Computed values

formula & symmetry & system & theory & remark & result & measured \\
\hline
CsZr8W44Bi8 & P4/mmm & - & r²SCAN+rVV10 & - & mean surface energy of the equilibrium shape 0.54 J/m²; share of the equilibrium shape on its main form of face 85 %; flatness of the equilibrium shape 10.83; elongation of the equilibrium shape 1; sphericity of the equilibrium shape 0.42 & - \\
IrNb2B3 & P-3m1, No. 164 & - & r²SCAN & - & calculated band gap 0.0 eV & - \\
Zn5CuS5Cl & Pmc21, No. 26 & - & HSE & - & calculated band gap 2.1 eV & - \\
Hf6N2Po & C2221, No. 20 & - & r²SCAN & - & shear modulus 64 GPa; Young's modulus 167 GPa & - \\
MgS2O7 & P-1 & - & r²SCAN & - & calculated least direct gap 6.62 eV & - \\
CdSiN2 & Pna21, No. 33 & - & HSE & - & volume 12 Å³ per atom & - \\
AlFe3N4 & P-4m2, No. 115 & (100)-oriented surface & r²SCAN & - & surface energy 2.0 J/m² & - \\
BiTbTe & P4/nmm, No. 129 & - & r²SCAN+rVV10 & 4f moments left out & magnetic moment 0.0 μB per atom & - \\
Co2CeSi2 & I4/mmm, No. 139 & spin polarization neglected & r²SCAN & - & volume 15 Å³ per atom & Co2CeSi2 (I4/mmm): volume 15.34 Å³/atom (diffraction) \\
Ta4GeC3 & R-3m & (01-18) surface & r²SCAN & - & work function 3.6 eV & - \\
Bi3La2Ba2 & R-3m, No. 166 & - & r²SCAN+rVV10 & the magnetic order is undecided & largest atomic moment 0.05 μB; magnetisation 0.03 T; size of the spin polarisation at Fermi level 0.00 % & - \\
Pt7Sc3Si4 & C2/m, No. 12 & (112)-oriented surface & RPBE & - & adsorption energy of whole N2 in RPBE -0.20 eV & - \\